DFT results

PBEsol gives CrRu2Rh6 [C2/m] a compression modulus of 303 GPa.
r²SCAN gives trigonal Ga5AlN3As3 [P3m1, no. 156] (-2.4% biaxial strain in the (0001) plane) a cell volume per atom of 15.9 Å³ per atom.
MACE-MPA-0 (machine-learned potential) predicts that rhombohedral BeHg3S2Te2 [R3m, no. 160] has an elastic constant C44 of 11.20 GPa, an isotropic Poisson ratio (VRH) of 0.359, a longitudinal wave velocity of the polycrystalline aggregate of 3.080 km/s, a transverse acoustic velocity v_T in polycrystalline form of 1.445 km/s and a Debye temperature Θ_D from the average sound velocity of 159.1 K.
r²SCAN predicts that α2-trititanium aluminide has a cell volume per atom of 16.6 Å³ per atom. In the lab, Ti3Al (P63/mmc) shows a volume of 16.72 Å³/atom (300 K, diffraction).
r²SCAN+D3(BJ) predicts that C40 titanium disilicide (-2% biaxial strain in the (10-10) plane) has a cell volume per atom of 13.2 Å³ per atom. In the lab, unstrained TiSi2 (Fddd) shows a volume of 14.14 Å³/atom (diffraction).
PBEsol gives rhombohedral Ti3VC2N2 [R-3m, no. 166] (on the lattice of Ti3TaC2N2) a calculated band gap of 0.00 eV.
BLYP predicts that monoclinic PtIrGeSi [Pm, no. 6] has a D(E) averaged from about 0.2 eV below to about 0.2 eV above E_F of 0.178 states/eV per atom.
PBEsol+D3(BJ) gives trigonal Pb2ZnO3 [P-3m1, no. 164] a formation enthalpy of -0.99 eV/atom.
MACE-MPA-0 (machine-learned potential) gives cubic Mn6FeGaC2 [Fm-3m, no. 225] (remark: without LO-TO splitting) a highest phonon wavenumber at q = 0 (without LO–TO splitting) of 566 1/cm.
PBEsol gives monoclinic Zr2FeSi2 [C2/m, no. 12] (-0.5% uniaxial strain along [001]) a cell volume per atom of 15.7 Å³ per atom.
PBEsol predicts that rhombohedral Zr3Ta4C7 [R3m, no. 160] (-1.5% biaxial strain in the (0001) plane) has a D(E) averaged from about 0.4 eV below to about 0.4 eV above E_F of 0.272 states/eV per atom, a strain energy of 9.991 meV per atom and an avg. in-plane stress (+ = tension) of -9.325 GPa.
SG4 gives Sn5Ge10C [P3m1] a formation enthalpy of 0.29 eV/atom.
AK13 gives C8H5NiS5 [P21] (at 1.5 GPa) a calculated band gap of 0.40 eV.
PBEsol predicts that monoclinic BaFeSeO6 [C2, no. 5] (spins up-up-down-down) has a maximum spin magnetic moment on a single atom of 1.631 Bohr magnetons and a total energy with respect to the ferromagnetically initialised state of 19.25 meV per Fe atom.
r²SCAN gives monoclinic HfCr3C2N2 [C2/m, no. 12] a formation enthalpy of -0.33 eV/atom.
HSE06 predicts that tetragonal Ag2LiSbTe4 [I-42m, no. 121] has a calculated band gap of 0.80 eV.
WC gives monoclinic Cd2SnHg3Te6 [Cm, no. 8] (at 2 GPa) a D(E) averaged from about 0.4 eV below to about 0.4 eV above E_F of 0.330 states/eV per atom.
Stillinger-Weber (force field) predicts that ZnTe (zinc telluride) (+2.4% shear strain between [110] and [001]) has a strain energy of 1.167 meV per atom and a shear stress σ_s of 0.552 GPa.
rev-vdW-DF2 gives C3Se2 [Cmce] (on the lattice of C3S2) an orientationally averaged effective hole mass (harmonic average) of 0.461 m₀.
HSE06+BSE gives LiNbO3-type lithium tantalate a binding energy E_bind of the lowest momentum-direct exciton of 0.546 eV and a RI at 589 nm (incl. excitons) of 2.295. In the lab, it shows a refractive index of 2.176 (single crystal, n0).
r²SCAN gives trigonal NbV7C8 [P3m1, no. 156] a D(E) averaged from about 0.4 eV below to about 0.4 eV above E_F of 0.677 states/eV per atom.
MACE-MPA-0 (machine-learned potential) predicts that tetragonal SrRu2Sn2 [I4/mmm, no. 139] (remark: without LO-TO splitting) has a highest phonon wavenumber at q = 0 (without LO–TO splitting) of 216 1/cm.
r²SCAN predicts that Ta3Cr5 [Cmmm] (+1.5% uniaxial strain along [010]) has a lattice parameter a of 6.041 Å, a cell length b of 8.727 Å, a c of 4.211 Å, a density ρ of 12.01 g/cm³, an average nearest-neighbor distance of 2.583 Å and a minimum distance from Cr to its nearest neighbors of 2.558 Å.
MACE-MPA-0 (machine-learned potential) gives trigonal Zr2PdAg3Al2 [P3m1, no. 156] an elastic constant C44 of 45.80 GPa, an isotropic Poisson ratio (VRH) of 0.315, a longitudinal wave velocity of the polycrystalline aggregate of 4.881 km/s, a transverse acoustic velocity v_T in polycrystalline form of 2.536 km/s and a Debye temperature Θ_D from the average sound velocity of 318.8 K.